When AgGaY2 (#123) (at p = 1.5 GPa) is calculated with PBE, the volume per atom is 23.1 Å³ per atom.
We ran GFN1-xTB (tight binding) on As2Ga3P (#44) and found that its volume per atom is 23.4 Å³ per atom.
We ran PBE on monoclinic HNaO (#11) ((001)-plane biaxial strain: -1%) and found that its volume per atom is 11.0 Å³ per atom. When unstrained HNaO (P21/m) is measured, the volume is 10.98 Å³/atom (diffraction).
We ran PBEsol on Hf2NbTi5Si8 (Pmm2) (+1.2% biaxial strain in the (010) plane) and found that its volume per atom is 15.4 Å³ per atom.
When wurtzite CdSe (P63mc) (-1.5% uniaxial strain along [11-20]) is calculated with LDA, the volume per atom is 27.2 Å³ per atom. When unstrained CdSe (P63mc) is measured, the volume is 28.05 Å³/atom (diffraction).
When TiNbO4 (Pmn21) is calculated with PET-OMat-S (machine-learned potential), the volume per atom is 11.5 Å³ per atom.
When GaInSb2 (#156) is calculated with PBEsol, the volume per atom is 31.6 Å³ per atom.
We ran LDA on SnGe (P63mc) (-1.2% uniaxial strain along [0001]) and found that its volume per atom is 27.0 Å³ per atom.
When O2V (#26) ((001)-plane biaxial strain: +3%) is calculated with PBE (remark: not the ground state), the volume per atom is 11.2 Å³ per atom. Experiment gives unstrained O2V (P21/c) a volume of 9.79 Å³/atom (diffraction).
When AlAsBiGa (#160) ((11-20)-plane biaxial strain: +1%) is calculated with LDA, the volume per atom is 26.8 Å³ per atom.
When L12 FeNi3 (#221) ((001)-plane biaxial strain: +3%) is calculated with EAM (force field), the volume per atom is 10.6 Å³ per atom. In the lab, unstrained FeNi3 (Pm-3m) shows a volume of 11.14 Å³/atom (diffraction).
We ran PBE on NiAs-type MnSe ((0001)-plane biaxial strain: -2%) and found that its volume per atom is 18.6 Å³ per atom. As measured, unstrained MnSe (P63mc) has a volume of 24.70 Å³/atom (diffraction).
When BaS2 (#15) is calculated with PBE, the volume per atom is 30.2 Å³ per atom. In experiments on BaS2 (C2/c), the volume is 29.04 Å³/atom (diffraction).
When CsRbAgAuCl6 (F-43m) is calculated with TPSS, the volume per atom is 27.6 Å³ per atom.
When GePtRuSi (#4) ((010)-plane biaxial strain: -1.5%) is calculated with PET-OMat-S (machine-learned potential), the volume per atom is 14.2 Å³ per atom.
When Co4NiSi10 (#166) is calculated with PBE, the volume per atom is 12.9 Å³ per atom.
When CuTi3 (#223) is calculated with PBEsol, the volume per atom is 15.0 Å³ per atom. When CuTi3 (P4/mmm) is measured, the volume is 15.53 Å³/atom (diffraction).
We ran MACE-MPA-0 (machine-learned potential) on B3Co4 (#15) ((100)-plane biaxial strain: +1.5%) and found that its volume per atom is 8.5 Å³ per atom.
We ran PBE on AlH4Tl (#140) and found that its volume per atom is 12.1 Å³ per atom.
When HfN8Si5 (#6) is calculated with PET-MAD-S 1.6 (machine-learned potential), the volume per atom is 11.4 Å³ per atom.
We ran PBEsol on NiPd (#221) and found that its volume per atom is 12.7 Å³ per atom.
We ran PET-OMat-S (machine-learned potential) on Co4F3Li3O4 (#139) ((001)-plane biaxial strain: +1%) and found that its volume per atom is 9.5 Å³ per atom.
When Ga5Al3As8 (P3m1) (P3m1 order with 25% unlike pairs) is calculated with PBE, the volume per atom is 23.7 Å³ per atom.
When AlN3Ti4 (#194) ((0001)-plane biaxial strain: +0.8%) is calculated with PBEsol, the volume per atom is 11.2 Å³ per atom. Experiment gives unstrained AlN3Ti4 (P63/mmc) a volume of 11.33 Å³/atom (diffraction).